DFT results

Task: estimate the GFN1-xTB (tight binding) result for ramsdellite TiO2 in Pnma (+1.5% uniaxial strain along [010]) (remark: doubtful).
Answer: average electron effective mass 3.63 mₑ
Measurements on unstrained TiO2 (anatase, I41/amd) find an electron mass of 1 m_e (smallest effective mass, slightly oxygen-deficient).

Task: estimate the PBEsol result for ScVFe<sub>2</sub>C (scandium vanadium iron carbide) in P4/mmm, No. 123.
Answer: elastic constant C<sub>44</sub> 36.78 GPa, Poisson's ratio (Hill) 0.349, longitudinal wave velocity of the polycrystalline aggregate 7.054 km/s, speed of sound (shear waves, polycrystal) 3.401 km/s and Debye temperature derived from elastic moduli 504.4 K

Q: What does r2SCAN give for Fe<sub>2</sub>AlB<sub>2</sub> MAB phase (shear strain of +3.6% between the [100] and [001] directions)?
A: The N(E) within ~0.2 eV of E<sub>F</sub> is 0.142 states/eV per atom, the spin polarization P close to the Fermi level is 64.20 % and the maximum spin magnetic moment on a single atom is 1.602 μ_B.
In experiments on unstrained Fe2AlB2 (Cmmm), the ordered moment is 1.19 μB (powder, for Fe, 2 K, saturation magnetization per Fe atom).

Q: What does rVV10 give for C₁₂H₈AgN₅O₃ in C2, no. 5 (P = 3 GPa) (remark: doubtful)?
A: The reciprocal of the direction-averaged inverse hole effective mass is 3.643 mₑ.

Task: estimate the PBEsol result for MgFeC<sub>2</sub>O<sub>6</sub> in R-3, No. 148.
Answer: maximum spin magnetic moment on a single atom 3.583 μ_B, G<sub>H</sub> 50.57 GPa, VRH Young's modulus 132.9 GPa, elastic constant C<sub>11</sub> 232.0 GPa, elastic constant C<sub>12</sub> 109.7 GPa and elastic constant C<sub>13</sub> 71.37 GPa

Q: What does PET-OMat-S (machine-learned potential) give for Cs3OsO4 in I4/mmm?
A: The G<sub>H</sub> is 8.33 GPa, the VRH Young's modulus is 22.76 GPa, the elastic constant C<sub>11</sub> is 58.21 GPa, the elastic constant C<sub>12</sub> is 27.37 GPa, the elastic constant C<sub>13</sub> is 16.53 GPa and the elastic constant C<sub>33</sub> is 33.34 GPa.

Task: estimate the PBEsol result for the Pd-Au-Sn compound Pd<sub>5</sub>AuSn<sub>3</sub> in P6<sub>3</sub>/mcm, No. 193 (pressure: 5 GPa).
Answer: cell volume per atom 16.3 Å^3/atom

Task: estimate the r2SCAN result for the Li-Zr-Ni-In compound LiZrNiIn in F-43m, No. 216.
Answer: unit-cell edge length a 6.314 angstrom, density 7.170 g/cm³ and average nearest-neighbor distance 2.734 angstrom

Q: What does r2SCAN give for higher manganese silicide Mn<sub>4</sub>Si<sub>7</sub> (ε = +1.6% along [001], all other strain components zero) (remark: without LO-TO splitting)?
A: The ω<sub>max</sub>(Γ) is 538 1/cm.

Task: estimate the r2SCAN result for W<sub>5</sub>MoN<sub>6</sub> (tungsten molybdenum nitride) in P3m1, No. 156.
Answer: formation energy per atom -0.14 eV per atom

Q: What does r2SCAN give for ordered PtGe<sub>1.5</sub>Si<sub>0.5</sub> in Aem2, No. 39?
A: The cell volume per atom is 17.0 Å^3/atom.

Q: What does PBEsol give for Tl<sub>3</sub>AsSe<sub>3</sub> in R3m, No. 160 (+1.5% strain applied along the [1-100] axis)?
A: The mean lateral strain ε<sub>lat</sub> is -0.720 %.

Task: estimate the LDA result for MgCrF<sub>5</sub> (magnesium chromium fluoride) in C2/c, No. 15 (up-up-down-down antiferromagnetic order).
Answer: maximum spin magnetic moment on a single atom 2.662 μ_B and relative energy (ferromagnetic start = 0) 1.861 meV per Cr atom

Q: What does PBEsol give for the Ru-Rh-Ni-Al compound Ru<sub>4</sub>Rh<sub>2</sub>NiAl<sub>7</sub> in C2/m, No. 12?
A: The formation energy per atom is -0.82 eV per atom.

Q: What does r2SCAN give for K<sub>2</sub>Li<sub>2</sub>SrP<sub>2</sub> (potassium lithium strontium phosphide) in R-3m, No. 166 ((0001)-plane biaxial strain: -3%)?
A: The unit-cell edge length a is 4.371 angstrom, the lattice parameter c is 39.03 angstrom, the density is 1.864 g/cm³, the average nearest-neighbor distance is 2.825 angstrom, the distance from potassium to the closest atom in its first coordination shell is 3.247 angstrom and the longest K bond length in the first coordination shell is 3.250 angstrom.

Q: What does r2SCAN give for the La-Sc-Ni compound La<sub>2</sub>ScNi<sub>9</sub> in R-3m, No. 166?
A: The density is 8.217 g/cm³, the average nearest-neighbor distance is 2.524 angstrom, the unit-cell edge length a is 4.877 angstrom, the lattice parameter c is 25.05 angstrom and the average distance from the Sc site to its 20 nearest neighbors is 3.058 angstrom.